Calculated properties

Crystal & Symmetry & Method & Remark & Result & experiment \\
\hline
LaCuP & P-6m2 & DFT (r2SCAN) & - & magnetic moment per atom 0.21 μB/atom & - \\
Zr2Co3Si & P63/mmc & DFT (r2SCAN) & - & magnitude of the Co quadrupole coupling constant 17.1 MHz; max. NQR freq. (Co) 3.60 MHz; principal EFG component V$_{zz}$ at the Si site -1.47 ×10²¹ V/m²; Si quadrupolar asymmetry parameter η$_Q$ 0.00 & - \\
Gd$_3$Co$_3$Ga & Cmcm, no. 63 & DFT (r2SCAN) & - & elastic constant C$_{44}$ 22.6 GPa; elastic constant C$_{55}$ 23.9 GPa; elastic constant C$_{66}$ 26.3 GPa & - \\
Tl$_3$PrDy$_2$Te$_6$ & C2/m, no. 12 & hybrid DFT (HSE06) & 4f levels left out & calculated electronic band gap 0.94 eV & - \\
YNiP & P6$_3$/mmc, no. 194 & DFT (r2SCAN) & - & position of the reflectivity dip 410 nm; R$_{min}$ at the reflectivity dip 27 % & - \\
Sr$_4$Y$_2$Fe$_6$O$_{15}$ & Fmm2, no. 42 & r2SCAN+U shifted to the HSE06 gap & - & refractive index extrapolated to infinite wavelength 2.20; ε$_∞$ 4.84; real part of the complex refractive index at 589 nm 2.23; static electronic birefringence 0.153; optical anisotropy Δn (589 nm) 0.154; photon energy hν at the 1 per micron onset of direct absorption 1.54 eV & - \\
NiPt & I41/amd & DFT (r2SCAN) & - & μ$_{0M}$ 0.56 T; P(E$_F$) -68 % & Ni0.5Pt0.5 (alloy, Fm-3m): saturation moment per atom = 0.22 μB (average moment per atom) \\
DyYCu$_2$O$_2$Se$_2$ & P4mm, no. 99 & DFT (r2SCAN) & - & DOS effective mass m$_d$* of the conduction band 0.28 m₀; N$_C$ (300 K) 3.7e+18 cm⁻³; energy separation between the two lowest conduction bands 0.55 eV; hole mass 0.85 m₀; hole DOS mass m$_{dh}$ 2.5 m₀; VB effective density of states at room temperature 1e+20 cm⁻³ & - \\